{"formula": "WPtAu", "sg": "P4/nmm", "xc": "GGA-PBEsol", "density of states within about 0.2 eV of the Fermi level [states/eV per atom]": 0.440, "shear modulus (Hill average) [GPa]": 67.53, "Young's modulus (Hill average) [GPa]": 185.4, "elastic constant C11 [GPa]": 435.1, "elastic constant C12 [GPa]": 137.0, "elastic constant C13 [GPa]": 184.0}
{"formula": "RbK₂F₃", "sg": "Immm", "xc": "HSE", "computed smallest direct gap [eV]": 7.143}
{"formula": "PbSiO4", "sg": "P-421m", "xc": "evGW@r2SCAN", "computed band gap [eV]": 1.42}
{"formula": "Pd3O4", "sg": "Cmmm", "xc": "optB86b-vdW+SOC", "density of states within about 0.4 eV of the Fermi level [states/eV per atom]": 0.485}
{"formula": "MgSn₂S₂Se", "sg": "Immm", "xc": "LDA", "volume [Å³/atom]": 22.2}
{"formula": "SrH₂S₂", "sg": "P-3m1", "xc": "r²SCAN", "remark": "doubtful: it includes the strain energy of another functional's geometry", "energy of formation [eV/atom]": -1.08}
{"formula": "VReP2", "sg": "P-3m1", "xc": "SevenNet-l3i5 (machine-learned potential)", "volume [Å³/atom]": 13.4}
{"formula": "MgPt₄ZnSb", "sg": "P4/mmm", "xc": "GGA-PBEsol", "remark": "without LO-TO splitting", "top optical phonon [cm-1]": 317}
{"formula": "BaMgCu₂P₂", "sg": "P-3m1", "xc": "HSE", "lowest optical phonon at the zone centre (negative if imaginary) [cm⁻¹]": 74.13}
{"formula": "Sc₃AgIn₂", "sg": "P4/mmm", "xc": "GGA-PBEsol", "volume [Å³/atom]": 20.9}
{"formula": "scandium orthoaluminate (ScAlO₃)", "sg": "Pmc2₁", "xc": "GGA-PBEsol", "hole mass (harmonic mean over directions) [m_e]": 0.978, "shear modulus (Hill average) [GPa]": 90.06, "Young's modulus (Hill average) [GPa]": 234.6, "Poisson's ratio (Hill average)": 0.302, "longitudinal speed of sound in a polycrystal [km/s]": 8.943, "measured": "ScAlO3 (perovskite, Pnma): shear modulus 140 GPa (isotropic aggregate), longitudinal speed of sound 10.08 km/s (isotropic aggregate)"}
{"formula": "Cu₂CdGeSSe₃", "sg": "Cm", "case": "at 3 GPa", "xc": "GGA-PBEsol", "volume [Å³/atom]": 20.9}
{"formula": "Zn₂HgO₃", "sg": "R-3m", "xc": "GGA-PBEsol", "remark": "doubtful: two programs disagree under PBEsol", "computed band gap [eV]": 0.40}
{"formula": "ZnV2O6", "sg": "C2", "case": "+5.4% shear strain between [010] and [001]", "xc": "GGA-PBEsol", "remark": "doubtful", "longest distance from Zn to its first shell of neighbours [Å]": 1.960}
{"formula": "Pt2GeSi", "sg": "Pmn21", "xc": "LDA", "computed band gap [eV]": 0.00}
{"formula": "SrCuInS₃", "sg": "Cmcm", "xc": "HSE", "computed smallest direct gap [eV]": 1.605}
{"formula": "wurtzite BP", "sg": "P63mc", "case": "+1.6% uniaxial strain along [0001], other dimensions held", "xc": "CAM-B3LYP", "computed band gap [eV]": 4.73, "measured": "unstrained BP (F-43m): band gap 2.0 eV (300 K)"}
{"formula": "Na₂TiTeO₆", "sg": "R-3", "xc": "TASK", "hole mass (harmonic mean over directions) [m_e]": 2.122}
{"formula": "V₂MoFe", "sg": "Fm-3m", "xc": "GGA-PBEsol", "volume [Å³/atom]": 12.6}
{"formula": "Nb2W2CN", "sg": "I-4m2", "xc": "r²SCAN", "density [g/cm³]": 12.56, "mean distance to the nearest neighbour [Å]": 2.148, "lattice constant a [Å]": 4.342, "lattice constant c [Å]": 8.127, "mean distance from the Nb site to its 3 nearest neighbours [Å]": 2.174}
{"formula": "CuAl2AsS2", "sg": "I-4m2", "xc": "HSE", "computed smallest direct gap [eV]": 2.025}
{"formula": "caesium zirconium chloride (Cs₂ZrCl₆)", "sg": "P-3m1", "case": "+0.5% uniaxial strain along [1-100]", "xc": "vdW-DF-cx", "computed smallest direct gap [eV]": 3.640, "measured": "Cs2ZrCl6 (Fm-3m): optical gap 4.77 eV (nanostructure, UV-visible absorption onset)"}
{"formula": "W5Pt", "sg": "Cmmm", "xc": "HISS", "volume [Å³/atom]": 15.6}
{"formula": "TiSi₃C₄", "sg": "Cm", "xc": "MACE-MPA-0 (machine-learned potential)", "lowest optical phonon at the zone centre (negative if imaginary) [cm⁻¹]": 137.9}